Calculated properties

[PBE+D3(BJ)] 1T-PtSe₂ (P3̄m1), free-standing 2D crystal, 1 layer: cleavage energy = 0.65 J m-2
[GGA-PBE] corundum-type Ti₂O₃, neutral Va(O) defect, 40-atom cell: mean radial shift ⟨Δr⟩ of the defect's first neighbours (negative if inward) = 0.006 Å, maximum atomic displacement in the host lattice = 0.077 Å
[PBE+D3(BJ)] YBiI6 (R3) (remark: doubtful): harmonic mean of the directional hole effective masses = 1.484 m_0
[GGA-PBEsol] trigonal C5 Si6 Sn1 (P31m): CBM effective mass = 0.44 m_0
[r²SCAN] trigonal Al1 C1 Cr1 Ta1 (P3̄m1), Ti(Ta) defect, 12.5% Ti: cell parameter a = 2.976 Å, c lattice constant = 13.17 Å, doped-site bond distance d_avg, averaged over the 3 nearest neighbours = 2.104 Å, lattice volume change on a per-atom basis = -0.412 %
[PW91] monoclinic Ge2 N4 Si1 (Cc), neutral Va(Ge) defect (site 1 of 2), 28-atom cell: total magnetization of the cell = 4 μB, highest spin magnetic moment among all atomic sites = 0.646 μB
[AM05] tetragonal As1 W1(110) (I4₁md), 4.7 Å film: electron work function = 4.60 eV
[DFT-LDA] GeSb2Se2Te2, sheet (remark: doubtful): valence band maximum below the vacuum level = 6.03 eV
[PBE+SOC] Cd1 Se1, (110) thin film, about 8 Å thick, with S for the outermost Se: valence band maximum below the vacuum level = 5.03 eV
[rev-vdW-DF2] BPS4 (I222), under +2.4% of biaxial strain in the (001) plane (remark: doubtful): c lattice constant = 8.466 Å [measured: BPS4 (I222): a = 5.25, b = 5.6, c = 9.04 Å (diffraction, on the paper's own axes)]
[HSE06@PBE] wurtzite GaP(112̄0), 3.8 Å film: computed smallest direct gap = 2.756 eV [measured: GaP (P63mc): band gap 2.19 eV (nanostructure, film, 10 K, photoluminescence excitation)]
[PBE+D3(BJ)] monoclinic Br2 Nb1 S1 Se1 (Cm) (remark: doubtful): ε_s = 7.6
[GGA-PBE] Hf₂InC MAX phase (P6₃/mmc), neutral Va(Hf) defect, 32-atom cell: mean radial shift ⟨Δr⟩ of the defect's first neighbours (negative if inward) = 0.111 Å, maximum atomic displacement in the host lattice = 0.112 Å
[WC] orthorhombic Si1 Ti1 (Cmmm), Zr(Ti) defect, 25% Zr: density of states within about 0.4 eV of the Fermi energy = 0.569 states/eV per atom
[HSE] NaAsF6, (001) film, about 8 Å thick (on the ordered crystal's own axes), with H for the outermost F: electron affinity = 2.02 eV
[GGA-PBE] monoclinic Lu1 O7 Sc1 Si2 (C2), Ca(Sc) defect, 1 in 4: ΔE_sub = 3.51 eV